DFT results

HSE06 gives BaMnSO (P21/m) (+2% biaxial strain in the (010) plane, other dimensions held) a mean nearest-neighbor separation of 2.352 Å, a shortest bond length from Mn to its first coordination sphere of 1.989 Å and a first-shell Mn bond distance (max.) of 1.989 Å.
MGGAC predicts that Sn₄S₇Se (R3m, no. 160) (external pressure of 6 GPa) has a calculated minimum direct band gap of 1.680 eV.
PBEsol gives HfZrTa₂V₄Ge₄ (I4mm, no. 107) a heat of formation of -0.57 eV per atom.
PBEsol gives anti-CdCl2-type Y₂C (-0.8% (0001) biaxial strain) (remark: without LO-TO splitting) a highest phonon wavenumber at q = 0 (without LO–TO splitting) of 406 cm⁻¹.
r2SCAN gives NbPt₂ (Immm, no. 71) (-1.6% (001) biaxial strain) a cell length a of 2.762 Å, a unit-cell edge length b of 3.907 Å, a cell length c of 8.637 Å, a theoretical density of 17.21 g cm⁻³, a mean nearest-neighbor separation of 2.762 Å and a shortest bond length from Nb to its first coordination sphere of 2.762 Å. Experiment gives NbPt2 (Immm) a = 2.801, b = 3.951, c = 8.459 Å (diffraction, on the paper's own axes).
GAM predicts that cubic Sr₂Si (Fm3̄m, no. 225) (-0.8% (001) biaxial strain) has an atomic volume of 35.7 A^3/atom. Measurements on unstrained Sr2Si (Pnma) find a volume of 33.35 Å³/atom (diffraction).
r²SCAN+SOC gives TiNb₂Ru₃ (P4/mmm, no. 123) a heat of formation of -0.44 eV per atom.
r²SCAN+rVV10 predicts that Ti₂SSeTe₂ (R3m, no. 160) (with the lattice vectors of Mo₂SSeTe₂) has a density of states within about 0.2 eV of the Fermi energy of 0.602 states/eV per atom.
PBEsol gives NbV4W (F-43m) a density of states within about 0.2 eV of the Fermi energy of 0.516 states/eV per atom, a G_VRH of 83.41 GPa, an E_VRH of 222.8 GPa, a second-order elastic constant C11 of 334.3 GPa, a second-order elastic constant C12 of 171.8 GPa and a second-order elastic constant C44 of 84.90 GPa.
r2SCAN gives FeCo₂Mg₄ (I4/mmm, no. 139) (remark: doubtful: it relaxed to a cell whose proportions differ from the given one's by over 8%) a net magnetization of 0.83 μ_B/atom.
PBEsol predicts that NbMoW10 (P-1) has an atomic volume of 15.8 A^3/atom.
SevenNet-l3i5 (machine-learned potential) predicts that NaBi₂TaO₆ (R3, no. 146) ((101̄0) in-plane biaxial strain of +3%, no out-of-plane cell relaxation) has a ΔE vs. the undeformed cell of 9.727 meV atom⁻¹ and a direction-averaged in-plane stress σ_ip (positive for tension) of 3.175 GPa.
PBEsol predicts that Ba₂SnF₆ (Immm, no. 71) has a bulk modulus B_0 of 67 GPa.
LDA gives Sr₂SeH₂ (I4/mmm, no. 139) (shear strain of +2.25% between the [110] and [001] directions) a ΔE vs. the undeformed cell of 0.638 meV atom⁻¹ and a shear stress σ_s of 0.485 GPa.
PBEsol gives MnFe₅ (F4̄3m, no. 216) (external pressure of 5 GPa) a net magnetization of 2.24 μ_B/atom.
EAM (force field) gives MgZr₄Cu (P4/mmm, no. 123) (remark: without LO-TO splitting) a highest phonon wavenumber at q = 0 (without LO–TO splitting) of 286 cm⁻¹.
SOGGA predicts that CoPdSi (F-43m) has an atomic volume of 13.3 A^3/atom.
MACE-MPA-0 (machine-learned potential) gives TiTa3C2P2 (P3m1) (remark: without LO-TO splitting) a highest phonon wavenumber at q = 0 (without LO–TO splitting) of 533 cm⁻¹.
HSE06+BSE predicts that LiO (P4₂/mnm, no. 136) (external pressure of 20 GPa) has an exciton binding energy (lowest direct state) of 3.511 eV.
GW (G0W0@r²SCAN) predicts that γ-Sn₃N₄ has a calculated band gap E_g of 1.49 eV. Experiment gives it a band gap of 1.6 eV (powder, soft X-ray absorption and emission spectroscopy).
LDA predicts that Cu₂CdI₄ (I4̄2m, no. 121) has a lowest zone-center optical phonon frequency (negative if imaginary) of 47.66 cm⁻¹.
r2SCAN predicts that ZrIn₃ (I4/mmm, no. 139) (+2.4% (001) biaxial strain) has a calculated band gap E_g of 0.00 eV.
rVV10 gives ZrSn2S4Se2 (Cm) a G_VRH of 17.15 GPa, an E_VRH of 44.06 GPa and a Poisson's ratio ν_H in the Hill approximation of 0.284.
HISS gives Ti2Rh (I4/mmm) (-1.2% biaxial strain in the (001) plane) (remark: without LO-TO splitting) a highest phonon wavenumber at q = 0 (without LO–TO splitting) of 386 cm⁻¹.
MACE-MPA-0 (machine-learned potential) gives Cu₃BS₄ (I4̄2m, no. 121) a heat of formation of -0.31 eV per atom.
PBEsol predicts that Li5InO4 (P2/m) has an average electron effective mass of 0.50 m_e.
AM05 gives YTiPt (P4/nmm, no. 129) an atomic volume of 20.9 A^3/atom.
r2SCAN gives CaAu₂ (Imma, no. 74) a density of states within about 0.2 eV of the Fermi energy of 0.295 states/eV per atom.
r2SCAN gives MgZnNa₂F₆ (Fm3̄m, no. 225) (remark: doubtful) a directional harmonic mean hole mass ⟨1/m_h*⟩⁻¹ of 5.059 m_e.
PBEsol gives Ta₄CuAl₃ (P3m1, no. 156) an atomic volume of 16.4 A^3/atom.
LDA gives YCu (P6₃/mmc, no. 194) a calculated band gap E_g of 0.00 eV. In experiments on YCu (B2 (CsCl type), Pm-3m), the band gap is 0 eV (a metal, no gap).
N12 gives LaPd2Al (Pmmn) a calculated band gap E_g of 0.00 eV.